Computed values

| formula | symmetry | case | measured | functional | remark | ionization potential (IP) [eV] |
|---|---|---|---|---|---|---|
| InGa4P3As2 | Cm | (010) surface, 7.9 Å film | - | r²SCAN | - | 5.4 |
| SrCaPCl | P4/mmm | (110) surface, 12.1 Å film | - | r²SCAN | - | 3.5 |
| cotunnite-type barium fluoride | - | (010) surface, 8.2 Å film | - | GGA-PBEsol | - | 6.6 |
| cadmium orthosilicate | Pbam | (010) surface, 14.6 Å film | - | GGA-PBE | - | 5.2 |
| MgS2 | R-3m | (11-20) surface, 4.0 Å film | - | r²SCAN | - | 5.9 |
| corundum-type indium(III) sulfide | - | (0001) surface, 11.6 Å film | - | PW91 | - | 6.8 |
| InGaN2 | P3m1 | (11-20) surface, 5.0 Å film | - | RPBE | - | 4.9 |
| galena (PbS) | Fm-3m | (001) surface, 9.0 Å film | PbS (Fm-3m): ionisation energy 5 eV (photoemission threshold) | r2SCAN+rVV10 | - | 4.6 |
| InTe | - | sheet | - | GGA-PBE | - | 5.3 |
| chalcopyrite cadmium germanium arsenide | I-42d | (110) surface, 12.6 Å film | - | GGA-PBE | - | 5.0 |
| SrSnSe2 | R-3m | (11-20) surface, 4.4 Å film | - | GGA-PBEsol | - | 4.5 |
| Si2GeSn | P3m1 | (11-20) surface, 8.1 Å film, hydrogen-capped | - | GGA-PBEsol | - | 4.7 |
| wurtzite boron phosphide | P63mc | (10-10) surface, 8.3 Å film | - | DFT-LDA | - | 5.3 |
| wurtzite aluminum nitride | - | (10-10) surface, 10.8 Å film | AlN (P63mc): ionisation energy 9.5 eV (air-exposed epitaxial film, unchanged after sputter and anneal, synchrotron ARUPS) | SCAN | - | 5.9 |
| SiGe | Pmma | (001) surface, 5.6 Å film, hydrogen-capped | - | HSE06@PBE | - | 5.6 |
| GaAlO3 | R-3 | (10-11) surface, 16.3 Å film | - | HSE06@PBE | - | 8.4 |
| PbBrI | R3m | sheet, 2 layers | - | vdW-DF-cx | doubtful | 6.9 |
| diamond cubic Si | Fd-3m | (001) surface, 5.4 Å film, hydrogen-capped | - | r²SCAN | - | 5.6 |
| InGaAlAs3 | Imm2 | (100) surface, 8.2 Å film | - | GGA-PBEsol | - | 5.0 |
| InGa3C3 | P-6m2 | (11-20) surface, 3.4 Å film | - | WC | - | 4.5 |
| InAlN2 | P3m1 | (11-20) surface, 6.7 Å film | - | GGA-PBE | - | 5.4 |
| LiCaN | Pnma | (010) surface, 5.4 Å film | - | GGA-PBEsol | - | 3.3 |
| Al5P3Sb2 | R3m | (11-20) surface, 4.1 Å film | - | optB88-vdW | - | 5.6 |
| Ga2AlAs3 | Imm2 | (010) surface, 18.1 Å film | - | HSE06@PBE | - | 5.4 |
| MoSSe | P3m1 | sheet, 4 layers | - | SCAN | doubtful | 6.1 |
| NaCrSe2 | - | (11-20) film, about 8 Å thick (on the ordered crystal's own axes), with Ag for the outermost Na | - | HSE | - | 5.7 |
| Ga2AlAs2Sb | Pmn21 | (100) surface, 4.1 Å film | - | HSE06@PBE | - | 5.6 |
| wurtzite aluminum antimonide | - | (11-20) surface, 6.5 Å film | AlSb (phase not stated): ionisation energy 5.22 eV (photothreshold) | GGA-PBEsol | - | 5.1 |
| Bi3SbSeTe5 | Cm | sheet, 2 layers | - | r2SCAN+D3(BJ) | doubtful | 4.9 |
| silicon nitride | - | (0001) film, about 7 Å thick, with P for the outermost N | - | GGA-PBEsol | - | 5.8 |
| Sr2HfTiO6 | I4/m | (100) surface, 8.4 Å film | - | GGA-PBEsol | - | 6.2 |
| zinc-blende CdTe | F-43m | (110) surface, 11.4 Å film | ionisation energy 5.8 eV ((110) face) | GGA-PBEsol | - | 5.2 |